{"compound": "Pd5IrAg2", "space_group": "P2/m", "method": "PET-OMat-S (machine-learned potential)", "V/N [Å3/atom]": 15.7}
{"compound": "Ti4IrAu", "space_group": "P4/mmm", "method": "HISS", "V/N [Å3/atom]": 15.9}
{"compound": "Ga3AlSb4", "space_group": "Amm2", "system": "+1.2% uniaxial deformation along [001]", "method": "HSEsol", "calculated Eg^dir [eV]": 0.954, "elastic strain energy [meV per atom]": 0.851, "longitudinal stress in uniaxial tension (+) or compression (−) [GPa]": 0.812}
{"compound": "Sn2CN4", "space_group": "Aea2", "method": "BLYP", "V/N [Å3/atom]": 20.0}
{"compound": "TiAs", "space_group": "P4/nmm", "method": "HISS", "electronic DOS in a window of about ±0.2 eV centered on the Fermi energy [states/eV per atom]": 0.495, "⟨vF⟩ [10⁵ m/s]": 5.231}
{"compound": "Cd2Pb2STe3", "space_group": "P3m1", "method": "DFT-r2SCAN", "V/N [Å3/atom]": 38.0}
{"compound": "MgC2", "space_group": "P4_2/mnm", "method": "DD-r2SCANH", "calculated Eg [eV]": 4.74}
{"compound": "Ca2CuO2F2", "space_group": "I4/mmm", "method": "vdW-DF2", "electronic DOS in a window of about ±0.2 eV centered on the Fermi energy [states/eV per atom]": 0.114}
{"compound": "B4P3Sb", "space_group": "Amm2", "method": "DFT-r2SCAN", "maximum first-shell bond length around antimony [angstrom]": 2.189}
{"compound": "Sn3Ge2S10", "space_group": "P-3m1", "system": "-1.6% biaxial strain in the (0001) plane", "method": "r2SCAN+rVV10", "a [angstrom]": 3.508, "c lattice constant [angstrom]": 30.02, "mass density [g/cm^3]": 4.267, "mean distance to the closest neighbouring atom [angstrom]": 2.493, "min. S–1NN distance [angstrom]": 2.438, "maximum first-shell bond length around sulfur [angstrom]": 2.530}
{"compound": "K2ThSnS4", "space_group": "P2/m", "method": "DFT-PBEsol", "V/N [Å3/atom]": 27.3}
{"compound": "AgZn2GaSe4", "space_group": "I-42m", "method": "DFT-HSE06", "a [angstrom]": 5.852, "c lattice constant [angstrom]": 11.26, "mass density [g/cm^3]": 5.375, "mean distance to the closest neighbouring atom [angstrom]": 2.462, "min. Zn–1NN distance [angstrom]": 2.483, "maximum first-shell bond length around zinc [angstrom]": 2.483, "experiment": "a = 5.724, c = 11.337 Å (polycrystal, powder X-ray diffraction)"}
{"compound": "Sc3YAl8", "space_group": "P3m1", "method": "DFT-PBEsol", "elastic modulus C33 [GPa]": 160.8, "elastic modulus C44 [GPa]": 65.47, "νH": 0.202, "polycrystalline longitudinal elastic wave velocity vl [km/s]": 7.319, "polycrystalline transverse sound velocity [km/s]": 4.470, "elastic-constant Debye temperature TD [K]": 557.7}
{"compound": "NbW3", "space_group": "Immm", "method": "DFT-PBEsol", "remark": "without LO-TO splitting", "highest phonon wavenumber at q = 0 (without LO–TO splitting) [cm⁻¹]": 263}
{"compound": "Al2TeSe4", "space_group": "I4/m", "method": "DFT-r2SCAN", "formation energy from the elements [eV per atom]": -0.73}
{"compound": "zinc-blende SiGe", "system": "shear strain of +3% between the [001] and [110] directions", "method": "HSE03", "calculated Eg [eV]": 0.80, "experiment": "Si0.5Ge0.5 (alloy, amorphous): optical gap = 1.45 eV (film, hydrogenated a-Si,Ge:H, about 50 at.% Ge, glow discharge, Tauc plot)"}
{"compound": "tetradymite (Bi2Te2S)", "system": "shear strain of +2.25% between the [1-100] and [0001] directions", "method": "DFT (LDA)", "remark": "without LO-TO splitting", "highest phonon wavenumber at q = 0 (without LO–TO splitting) [cm⁻¹]": 197}
{"compound": "CuMnAs", "space_group": "P4/nmm", "system": "(001) biaxial strain, ε = -1%", "method": "DFT-HSE06", "remark": "not the ground state; doubtful: it relaxed to a cell whose proportions differ from the given one's by over 8%", "calculated Eg [eV]": 0.00}
{"compound": "MgZn2In2Se6", "space_group": "P1", "method": "PBEsol+D3", "V/N [Å3/atom]": 24.8}
{"compound": "YSc3C2Se2", "space_group": "P3m1", "method": "SCAN+rVV10", "remark": "doubtful: it includes the strain energy of another functional's geometry", "formation energy from the elements [eV per atom]": -1.38}
{"compound": "RhCu5", "space_group": "Cmmm", "system": "shear strain of +1.8% between the [100] and [001] directions", "method": "DFT-PBEsol", "lowest optical phonon frequency at Γ (imaginary shown as negative) [cm⁻¹]": 146.2}
{"compound": "ZrSn3S6Te2", "space_group": "P3m1", "method": "r2SCAN+D3(BJ)", "lowest optical phonon frequency at Γ (imaginary shown as negative) [cm⁻¹]": 16.16}
{"compound": "HfTiMnCo", "space_group": "P4mm", "method": "DFT-r2SCAN", "lowest optical phonon frequency at Γ (imaginary shown as negative) [cm⁻¹]": 115.3}
{"compound": "Cu2CoSiSe2Te2", "space_group": "C2", "method": "DFT-r2SCAN", "remark": "not the ground state", "largest on-site spin moment [Bohr magnetons]": 2.324}
{"compound": "Ca3PbO5", "space_group": "P-43m", "method": "MACE-MPA-0 (machine-learned potential)", "remark": "without LO-TO splitting", "highest phonon wavenumber at q = 0 (without LO–TO splitting) [cm⁻¹]": 534}
{"compound": "BaVNiP2", "space_group": "I-4m2", "system": "(110) biaxial strain, ε = +0.8%", "method": "vdW-DF-cx", "magnetization M [μ_B/atom]": 0.17}
{"compound": "WMoIrPt", "space_group": "Pmmm", "method": "DFT-PBEsol", "polycrystalline transverse sound velocity [km/s]": 3.214, "elastic-constant Debye temperature TD [K]": 433.2}
{"compound": "CaPt2GaSi", "space_group": "I4mm", "method": "DFT-r2SCAN", "mass density [g/cm^3]": 9.783, "mean distance to the closest neighbouring atom [angstrom]": 2.581, "a [angstrom]": 4.175, "c lattice constant [angstrom]": 10.29, "mean distance between the platinum site and the 4 closest atoms [angstrom]": 2.478}
{"compound": "MgCd2Hg2Te5", "space_group": "R3m", "system": "+1% biaxial strain in the (0001) plane", "method": "PET-OMat-S+D3(BJ) (machine-learned potential)", "remark": "without LO-TO splitting", "highest phonon wavenumber at q = 0 (without LO–TO splitting) [cm⁻¹]": 257}
{"compound": "SrMgAl3", "space_group": "I-4m2", "method": "DFT-HSE06", "V/N [Å3/atom]": 23.6}
{"compound": "YRu2GeSi", "space_group": "Fmm2", "method": "rev-vdW-DF2", "V/N [Å3/atom]": 17.1}
{"compound": "Hg3S2Se", "space_group": "Immm", "system": "lattice fixed to that of Cd3S2Se", "method": "DFT-r2SCAN", "electronic DOS in a window of about ±0.2 eV centered on the Fermi energy [states/eV per atom]": 0.420}